Compound, Symmetry, System, Functional, Remark, Result, experiment
MoN2Ta, "Pmm2, no. 25", -, PET-OMAD-S (machine-learned potential), -, shear modulus (VRH average) 170.1 GPa; Young's modulus E in the Hill approximation 435.4 GPa; Poisson's ratio (Voigt–Reuss–Hill average) 0.280, -
cubic La2O3, Ia-3, -, PBEsol, -, ΔHf -3.52 eV atom⁻¹, "La2O3 (A-type hexagonal, P-3m1): formation enthalpy = -1790 kJ/mol, or -3.72 eV/atom (298 K)"
hcp Ti, -, "(0001) face, 4.6 Å slab", PBEsol, -, workfunction 4.32 eV, work function = 4.6 eV ((0001) face)
SZn, "R3m, no. 160", "(11-20) face, 3.8 Å slab", PBE, -, mean nearest-neighbour distance 2.267 Å; slab thickness between the outermost nuclei 2.233 Å; minimum interatomic distance 2.264 Å, -
WMo2, -, "(110) film, about 9 Å thick, with Nb for the outermost Mo", LDA, -, DOS within ~0.2 eV of EF 0.792 states/eV per atom, -
HfSSe, -, sheet, WC, -, electron affinity (EA) 5.24 eV, -
Fe7N2Ni, "P4/mmm, no. 123", -, PBE, -, volume 10.8 Å³ per atom, -
Ru4AsP, P4mm, "Sn substituting for As, 1 in 4", r2SCAN, -, cell length a 3.817 Å; c 5.950 Å; average distance from the impurity site to the 9 nearest atoms 2.707 Å; per-atom volume change ΔV/V0 1.851 %, -
galena (PbS), Fm-3m, "(001) surface, 14.8 Å film", PBEsol, -, ionization energy 4.29 eV, PbS (Fm-3m): ionisation energy = 5 eV (photoemission threshold)
hcp K, -, "(0001) face, 3.9 Å slab", PBE, doubtful, mean nearest-neighbour distance 4.675 Å; minimum interatomic distance 4.675 Å, -
AlBN2, Pmc21, "(010) surface, 10.0 Å film", PBE, -, electron affinity (EA) 3.13 eV, -
Ge3Si2Sn, "I-4m2, no. 119", "(1 0 0) face, 6.1 Å thick hydrogen-passivated film", PBE, -, E_surf with the bulk solid and H2 molecules as reference states 0.155 J m⁻², -
B2 AlNi, -, "(1 1 0) face, 10.2 Å slab", PBEsol, doubtful: it includes the strain energy of another functional's geometry, γ_surf 1.84 J m⁻², -
β-Co, -, "(0 0 1) face, 19.0 Å slab", WC, -, DOS within ~0.2 eV of EF 1.152 states/eV per atom; spin polarisation near the Fermi level -74.16 %; highest spin moment of any atom 1.859 Bohr magnetons, -
NbP, "I41md, no. 109", "(1 1 0) face, 10.5 Å slab", LDA, -, γ_surf 2.64 J m⁻², -
GeSnTa6, "Pm-3, no. 200", "neutral Ta antisite on the Sn site, pure-element reservoirs, 32-atom supercell", PBEsol, -, defect formation enthalpy ΔHf -0.29 eV, -
In2GaAl2P5, I-4m2, "neutral P interstitial, 30-atom cell, from the pure elements", PET-OMat-S+D3(BJ) (machine-learned potential), -, defect formation enthalpy ΔHf 2.76 eV, -
B2CoFe, "Pmn21, no. 31", "(1 0 0) face, 9.0 Å slab", PBE, -, net magnetic moment μ 0.27 μB per atom, -
hcp Au, "P63/mmc, no. 194", "Cd substitutional, site fraction 1/36", PBEsol, doubtful, DOS within ~0.4 eV of EF 0.319 states/eV per atom, -
V2Al5, P4/mbm, -, PBEsol, -, cell length a 8.952 Å; c 2.693 Å; ρ_calc 3.644 g/cm^3; mean nearest-neighbour distance 2.662 Å; minimum interatomic distance 2.641 Å, -
GaAl2BSb4, P3m1, "Zn substituting for Al (site 1 of 2), 1 in 8", PBE, -, DOS within ~0.4 eV of EF 0.109 states/eV per atom, -
rock-salt TaC, Fm-3m, "(110) surface, 9.4 Å film", PBEsol, -, DOS within ~0.2 eV of EF 0.368 states/eV per atom, -
MgO2Zn, "P3m1, no. 156", "(11-20) face, 8.2 Å slab", revPBE, doubtful: it includes the strain energy of another functional's geometry, γ_surf 1.00 J m⁻², -
GeO8Si2Sn, "Immm, no. 71", "neutral O vacancy (next to 1 Ge, 1 Si and 1 Sn), pure-element reservoirs, 36-atom supercell", LAK, doubtful: it includes the strain energy of another functional's geometry, defect formation enthalpy ΔHf 4.55 eV, -
C5MoSi4, "P3m1, no. 156", "N substitutional on C (site 5 of 5), with 5% nitrogen", LAK, -, DOS within ~0.4 eV of EF 0.230 states/eV per atom, -
Ni3Pt, "C2/c, no. 15", -, LDA, -, net magnetic moment μ 0.57 μB per atom, Ni0.75Pt0.25 (alloy): saturation moment per atom = 0.44 μB
Pb3SSe2, Immm, "(010) surface, 6.0 Å film", r2SCAN+rVV10, doubtful: it includes the strain energy of another functional's geometry, γ_surf 0.27 J m⁻², -
MoSe3TeW, "P3m1, no. 156", "neutral Se vacancy (site 2 of 6), pure-element reservoirs, 36-atom supercell", PET-OMat-S+D3(BJ) (machine-learned potential), -, defect formation enthalpy ΔHf 3.45 eV, -
PtSi2Ti, -, "(010) film, around 9 Å in thickness, indices relative to the ordered structure's axes, outermost Si exchanged for Ge", PBE, -, mean nearest-neighbour distance 2.443 Å; separation of the outermost nuclei along the surface normal 9.297 Å; distance from a substituted site to the nearest host atom in the film 2.624 Å, -
O4SiTi, "C2/m, no. 12", "(1 0 0) face, 4.4 Å slab", r2SCAN, -, γ_surf 1.29 J m⁻², -
GeN4Sn2, "P21/m, no. 11", -, PET-OMat-S+D3(BJ) (machine-learned potential), -, volume 15.3 Å³ per atom, -
wurtzite MgTe, P63mc, "(11-20) surface, 20.5 Å film", PBEsol, -, ionization energy 5.89 eV, -